Calculated properties

Compound  Symmetry  Case  Functional  Remark  Result  experiment
WS2 with Nb impurities at 10^20.5 cm⁻³, grown at 1100 °C under conditions corresponding to 1 on a scale from anion-poor (0) to anion-rich (1)  -  -  VASP (PBEsol)  -  log10 of the hole concentration in cm⁻³ 20.50; decimal logarithm of the solubility in atoms per cubic centimetre 20.86; thermodynamic supersaturation -0.270 eV  -
cubic Ca6Sn2ON  Fm-3m  -  DFT (r2SCAN)  -  formation energy per atom -1.4 eV per atom  -
Rb2SnOF4  P4/mmm  -  r2SCAN+rVV10  -  calculated E_g 4.2 eV  -
orthorhombic ScNiAl2  Cmcm  -  DFT (r2SCAN)  -  net magnetic moment μ 0.0 μB/atom  -
cubic NaLuO2  Fd-3m  -  DFT (r2SCAN)  -  E_b (hydrogenic donor) 50.94 meV; donor Bohr radius 10.3 Å; total (electronic + ionic) dielectric constant ε_0 for screening of a point charge 13.7  -
cubic YMo2  Fd-3m  -  DFT-PBE  -  formation energy per atom 0.1 eV per atom  -
cubic YNi  Pm-3m  -  DFT-PBE  -  volume 19 Å3/atom  YNi (Pnma): volume = 20.34 Å³/atom (diffraction)
L12 WCo3  -  -  DFT-PBE  -  maximum magnetic moment on an individual atom 0.32 μ_B; saturation magnetisation μ_0M_s 0.19 T; unsigned degree of spin polarisation at E_F 15 %; energy by which FM order is favored over the best competing order 5 meV per magnetic atom  -
cubic LaIr2  Fd-3m  -  DFT-PBE  -  calculated E_g 0.0 eV  band gap = 0 eV (a metal, no gap)
orthorhombic neodymium orthophosphate  C222  -  DFT (r2SCAN)  -  ρ 4.56 g/cm³; ΔE vs. competing phases 49 meV per atom  NdPO4 (monazite, P21/c): density = 5.43 g/cm³ (natural mineral, calculated from cell)
solid solution of 32 mol% AlAs in GaAs, Be-doped at a level of 10^17.4 cm⁻³, after growth at 700 °C with anion share 0.5  -  -  Ours   (r2SCAN)  in holes, at the solubility limit  log₁₀(doping limit/cm⁻³) 20.12  -
monoclinic KBaNiF7  P21  -  r2SCAN+U  -  net magnetic moment μ 0.0 μB/atom  -
surface with H3CO–Si(NH)–O–Si(O)–OCH3 dimers, strained by +2%  -  -  DFT-PBE  -  combined strain and steric hindrance energy 1.01 eV per dimer; ionisation energy I 3.60 eV  -
tetragonal PbZrSi2O8  I-4m2  -  hybrid DFT (HSE06)  -  calculated E_g 3.0 eV  -
MoSe2 with Nb impurities at 10^19.2 cm⁻³, grown at 1100 °C under conditions corresponding to 0.7 on a scale from anion-poor (0) to anion-rich (1)  -  -  VASP (PBEsol with hybrid band edges)  in holes, at the solubility limit  log₁₀(doping limit/cm⁻³) 20.77  -
Ru(0001), 300 °C, 100 Pa  -  -  RPBE  counted from water less hydrogen  energy of O* -0.20 eV  -
orthorhombic NdCoAl2  Cmcm  -  DFT (r2SCAN)  -  formation energy per atom -0.4 eV per atom  -
cubic CoNiGa2  Fm-3m  -  DFT (r2SCAN)  -  maximum magnetic moment on an individual atom 1.18 μ_B; saturation magnetisation μ_0M_s 0.33 T; unsigned degree of spin polarisation at E_F 23 %; energy by which FM order is favored over the best competing order 35 meV per magnetic atom  -
Sc2MgGa2  P4/mbm  -  DFT-PBE  -  volume 20 Å3/atom  volume = 20.07 Å³/atom (293 K, diffraction)
rhombohedral YZr4AlC4  R3m  -  DFT (r2SCAN)  -  formation energy per atom -0.8 eV per atom  -
hexagonal CsSb4O6Cl  P6/mmm  (0001) surface, different surface termination  r2SCAN+rVV10  may be polar  surface energy 0.5 J/m^2  -
monoclinic BPSe2S2  C2  -  GW (G0W0 from r2SCAN)  -  calculated E_g 3.1 eV  -
hexagonal Mo2TcC3  P-62m  (11-20) surface  learned potential, on a structure that it relaxed and DFT didn't  -  E_ads(N) (MLIP relaxation and energy) -0.89 eV  -
trigonal LiIrTe2  P-3m1  -  DFT (r2SCAN)  -  volume 22 Å3/atom  -
Cu/Ni(111) under +1.5% strain at 200 °C and 100 Pa  -  -  RPBE  -  lowest ΔE for place exchange with the second layer 0.29 eV; E_a(O + H) 1.10 eV; barrier height for OH + H 1.01 eV  -
trigonal SrAl2H2  P-3m1  -  r2SCAN+rVV10  -  formation energy per atom -0.4 eV per atom  -
cubic spinel zinc aluminum sulfide  -  -  r2SCAN+rVV10  -  ρ 3.30 g/cm³; ΔE vs. competing phases -39 meV per atom; atomization energy per atom 4.29 eV per atom  density = 3.3 g/cm³ (spinel, experimental density)
TlPb2O2Br  Cmcm  -  HSE06+D3  -  net magnetic moment μ 0.0 μB/atom  -
cubic KAg3Br4  Pm-3m  -  r2SCAN+rVV10  -  volume 26 Å3/atom  -
orthorhombic CsErSiS4  P212121  -  r2SCAN+rVV10  -  volume 26 Å3/atom  volume = 26.51 Å³/atom (diffraction)
orthorhombic CdGa2Se2S2  Fmm2  -  HSE06+D3  -  calculated smallest direct gap 2.09 eV; ρ 4.86 g/cm³; ΔE vs. competing phases 26 meV per atom  -
monoclinic Li2SnS3  C2/m  -  r2SCAN+rVV10  -  ρ 3.52 g/cm³; atomization energy per atom 3.72 eV per atom  Li2SnS3 (monoclinic, C2/c): density = 3.507 g/cm³ (X-ray density)